Calculated properties

Compound  Space group  Case  Functional  Volume per atom [Å3/atom]  expt.
CsSrBi  P4/nmm  -  DFT (PBE)  51  -
tetragonal V5Se4  I4/m  -  r2SCAN meta-GGA  18  -
monoclinic tricesium phosphate (Cs3PO4)  P2_1/m  -  r2SCAN meta-GGA  22  -
monoclinic TlMg5  Cm  -  r2SCAN meta-GGA  23  -
tetragonal BeCaH4  I4_1/amd  -  r2SCAN meta-GGA  11  -
trigonal strontium zinc tantalate (Sr3ZnTa2O9)  P-3m1  -  r2SCAN meta-GGA  13  -
cubic ThBeF6  Fm-3m  -  r2SCAN meta-GGA  16  -
monoclinic ThGe2O6  C2/m  -  r2SCAN meta-GGA  12  -
monoclinic NiMgKF7  C2/m  -  r2SCAN meta-GGA  13  -
CsFeZrSe3  Cmcm  -  r2SCAN+rVV10  27  -
orthorhombic Cu2Mg5Gd  Immm  -  r2SCAN meta-GGA  21  -
hexagonal Ir3ZrB2  P6/mmm  -  DFT (PBE)  13  -
hexagonal WSi2N4  P6_3/mmc  -  r2SCAN meta-GGA  10  -
monoclinic Ge2SiO6  P2/m  -  r2SCAN+rVV10  10  -
hexagonal GaFe3As  P-6m2  -  r2SCAN meta-GGA  14  -
orthorhombic Pt2Er3Ge3  Cmcm  no spin  DFT (PBE)  20  -
RaLu2O4  Fd-3m  -  HSE06 hybrid DFT  17  -
orthorhombic MnLi5N4  Pmmn  -  r2SCAN meta-GGA  10  -
double perovskite UMnSr2O6  -  -  r2SCAN meta-GGA  14  -
orthorhombic Bi2Ru  Pnnm  -  r2SCAN+rVV10  24  -
tetragonal Mn3Cs4F13  P4/mmm  -  r2SCAN meta-GGA  18  -
orthorhombic NiZrMg  Fmmm  -  r2SCAN meta-GGA  18  -
Th2Zn17-type Co17Th2  -  -  r2SCAN meta-GGA  13  -
tetragonal dilithium carbonate (Li2CO3)  P4_2mc  -  r2SCAN meta-GGA  11  Li2CO3 (C2/c): volume 9.74 Å³/atom (diffraction)
hexagonal Co4MgTh  P6_3mc  -  r2SCAN meta-GGA  15  -
monoclinic gadolinium calcium oxoborate (Ca4GdO(BO3)3)  Cm  -  r2SCAN meta-GGA  12  volume 12.49 Å³/atom (diffraction)
Np2Pt3Si4  Cmcm  -  DFT (PBEsol)  17  -
cubic FeNi2Se4  Fd-3m  -  r2SCAN meta-GGA  19  -
Cs4Na2Se3  C2/m  -  DFT (PBE)  40  -
monoclinic In2Gd4O9  C2/m  -  r2SCAN meta-GGA  14  -
orthorhombic ReTbSi2  Cmcm  -  DFT (PBE)  18  -
orthorhombic SnScS2Cl  Pnma  -  DFT (PBE)  26  -